Simulation summary

SnTe5(10-2) surface [#10] | r²SCAN (remark: perhaps lowered by a distortion) | surface energy: 0.13 J/m²
Ga2SiTe [#122], Ru-for-Ga substitution | the study of a defect in HSE06 (with r2SCAN's lattice and size correction) | HSE06 donor charge transition level below the conduction band minimum: 1.14 eV | defect acceptor charge transition level (CTL) relative to E_V from the HSE06 hybrid functional: 0.86 eV | min(E_T − E_V, E_C − E_T) for the deepest defect level in HSE06: 0.60 eV
Sm3GaC(011) surface [#62] | r²SCAN | surface energy: 1.09 J/m²
ZrTa2B4 [Immm], (001) surface | r²SCAN | vacuum work function: 4.03 eV
SrMg12Zn23O36(010) surface [#8] | r²SCAN | surface energy: 1.16 J/m²
Rb2SiTe5 [#140] | the study of doping limits (r2SCAN+rVV10, against HSE06's band edges) | CBM energy minus n-type Fermi-level pinning energy: 0.68 eV
Ba2O(SeO4) [#14] | r²SCAN | modulus of elasticity in shear: 21 GPa | E-modulus: 55 GPa
Ti2Ta3Mo4(11-21) surface [#164] | r²SCAN | surface energy: 2.78 J/m²
Ti3SnO7 [#11] | r²SCAN | E_f: -2.94 eV/atom
V10Ge3Si3 [#42] | r²SCAN | Wulff shape elongation: 1.06 | flatness of the minimum-surface-energy crystal shape: 1.123 | proportion of the equilibrium particle surface occupied by the dominant facet type: 28 % | Wulff-averaged surface energy: 2.12 J/m² | energy of formation of a 5 nm nanocrystal: -0.281 eV/atom | particle sphericity from the Wulff construction: 0.97
CaAg2 [P63/mmc] | r²SCAN | average volume per atom: 22.0 Å³/atom [experimental value: CaAg2 (Imma): volume = 23.05 Å³/atom (diffraction)]
Rb2InGe4As7(101) surface [#31] | r2SCAN+rVV10 | surface energy: 0.33 J/m²